Simulation summary

crystal	symmetry	case	functional	remark	highest zone-center phonon [cm-1]	experiment
ZrHfSi₂O₈	C222, orthorhombic	+0.5% [100] uniaxial strain	PBE	without LO-TO splitting	863	unstrained ZrHfSi2O8 (alloy, I41/amd): highest zone-centre phonon = 1014 cm⁻¹ (Raman spectroscopy)
β-tridymite silicon dioxide	-	+0.8% [0001] uniaxial strain	RPBE	without LO-TO splitting	1191	unstrained SiO2 (rutile (stishovite), P42/mnm): highest zone-centre phonon = 967 cm⁻¹ (Raman scattering)
Ni₅Si₃	Cmmm, orthorhombic	-	PBEsol	without LO-TO splitting	454	-
Ge₅Si	P3m1, trigonal	-	PBEsol	without LO-TO splitting	392	-
BiInCa₄	P4mm, tetragonal	-	PET-MAD-S 1.6 (machine-learned potential)	without LO-TO splitting	213	-
HfCo₂Si₂	I4/mmm, tetragonal	+1.6% [001] uniaxial strain	PBEsol	without LO-TO splitting	520	-
HfZrO4	P-4m2	at 3 GPa	PET-OMat-S (machine-learned potential)	without LO-TO splitting	650	-
ordered AlAs₀.₅Sb₀.₅	R3m, rhombohedral	-	PBEsol	without LO-TO splitting	362	-